Calculated properties

With MACE-MPA-0 (machine-learned potential), we obtain for Ni2PCl in P-4m2 (biaxially strained by +3% in the (001) plane) a mean atomic volume of 17.3 Å^3/atom.
Calculations on m-Ni4B3 with DFT (LDA) yield a mean atomic volume of 8.1 Å^3/atom. When it is measured, the volume is 8.52 Å³/atom (diffraction).
Calculations on GeSi3C6 in R3m (at 1 GPa) with rev-vdW-DF2 yield a mean atomic volume of 10.1 Å^3/atom.
Calculations on Pa3Sb4 in I-43d (uniaxial strain ε = +0.5% along [110]) with DFT-r2SCAN yield a mean atomic volume of 27.4 Å^3/atom.
With MACE-MPA-0 (machine-learned potential), we obtain for InAlNSb in R3m (-1% biaxial strain in the (0001) plane) a mean atomic volume of 21.8 Å^3/atom.
With PBE+D3(BJ), we obtain for tin(II) oxide (SnO) in Pmn2_1 a mean atomic volume of 18.5 Å^3/atom. Measurements on SnO (P4/nmm) find a volume of 18.13 Å³/atom (296 K, diffraction).
Calculations on platinum disulphide (PtS2) in P-3m1 (biaxially strained by -1% in the (0001) plane) with GFN1-xTB (tight binding) yield a mean atomic volume of 16.0 Å^3/atom. In the lab, unstrained PtS2 (P-3m1) shows a volume of 18.26 Å³/atom (diffraction).
Calculations on SnGeN2 in Ima2 (biaxially strained by +1.5% in the (001) plane) with SevenNet-l3i5 (machine-learned potential) yield a mean atomic volume of 14.9 Å^3/atom.